Calculated properties

Task: estimate the HSEsol result for a sheet of AuTlI4 [P21/c] (1 layer).
Answer: ionization potential (IP) 6.64 eV

Task: estimate the AM05 result for a (11-20) film of CdSiP2 (about 8 Å thick (on the ordered crystal's own axes), with Sb for the outermost P).
Answer: ionization potential (IP) 4.61 eV

Task: estimate the rVV10 result for a 2D form of ordered In<sub>0.5</sub>Ga<sub>0.5</sub>S [P6<sub>3</sub>mc] (4 layers) (remark: doubtful).
Answer: ionization potential (IP) 6.33 eV

Task: estimate the HSE06@PBE result for a 2D form of 2H-tungsten disulfide (4 layers).
Answer: ionization potential (IP) 5.36 eV
Experiment gives WS2 (R3m) an ionisation energy of 5.74 eV (film, 1 layer).

Task: estimate the vdW-DF-cx result for the (100) AuPS<sub>4</sub> surface [I-4] (16.4 Å film).
Answer: ionization potential (IP) 5.74 eV

Q: What does PBE+D3 give for a (110)-oriented film of CdGeAs<sub>2</sub> (cadmium germanium arsenide) (about 8 Å thick (on the ordered crystal's own axes), with Bi for the outermost As)?
A: The ionization potential (IP) is 4.29 eV.

Q: What does r2SCAN meta-GGA give for the (010) ordered GeSe<sub>0.5</sub>Te<sub>0.5</sub> surface [Cm] (10.1 Å film)?
A: The ionization potential (IP) is 5.05 eV.

Task: estimate the DFT (PBEsol) result for the (110) surface of zinc-blende GaN [F-43m] (4.9 Å film).
Answer: ionization potential (IP) 5.63 eV
In experiments on GaN (P63mc), the ionisation energy is 7.5 eV (p-type; sum of electron affinity and band gap).

Task: estimate the HSE06@PBE result for the (001) surface plane of cerussite (lead carbonate) [Pnma] (17.1 Å film).
Answer: ionization potential (IP) 7.27 eV

Task: estimate the r2SCAN meta-GGA result for a (10-10) film of KSnAs (about 7 Å thick).
Answer: ionization potential (IP) 3.25 eV

Q: What does DFT (PBEsol) give for a 2D form of GeSb<sub>2</sub>Te<sub>4</sub> (GST124) (remark: doubtful)?
A: The ionization potential (IP) is 5.04 eV.

Task: estimate the PBE+D3(BJ) result for a (11-20) film of MgSnAs2 (about 9 Å thick (on the ordered crystal's own axes)).
Answer: ionization potential (IP) 5.08 eV

Q: What does HSE06@PBE give for a 2D form of BiSbTe<sub>3</sub> [R3m] (3 layers) (remark: doubtful)?
A: The ionization potential (IP) is 4.71 eV.

Q: What does DFT (PBEsol) give for the (010) In<sub>3</sub>PSb<sub>2</sub> surface [Imm2] (13.4 Å film)?
A: The ionization potential (IP) is 4.57 eV.

Q: What does PBE+D3(BJ) give for a 2D form of ordered SnS<sub>0.5</sub>Se<sub>1.5</sub> [Pm] (2 layers) (remark: doubtful)?
A: The ionization potential (IP) is 6.07 eV.

Q: What does DFT (PBEsol) give for the (111) vacancy-ordered double perovskite rubidium hexachloropalladate surface (11.4 Å film)?
A: The ionization potential (IP) is 6.68 eV.